First-principles data

1. orthorhombic zinc monoantimonide (space group #61), uniaxial strain ε = -2% along [100]: r2SCAN meta-GGA lattice constant a 6.093 Å, lattice constant b 7.772 Å, lattice constant c 8.179 Å, density 6.419 g/cm³, mean distance to the nearest neighbour 2.664 Å, shortest distance from Zn to its first shell of neighbours 2.664 Å; vs measured: ZnSb (Pbca): a = 6.218, b = 7.741, c = 8.115 Å (diffraction, on the paper's own axes); unstrained ZnSb (orthorhombic, Pbca): density = 6.33 g/cm³ (298 K)
2. ZrMoS5 (space group #6), under an applied pressure of 6 GPa: r2SCAN meta-GGA calculated band gap 0.00 eV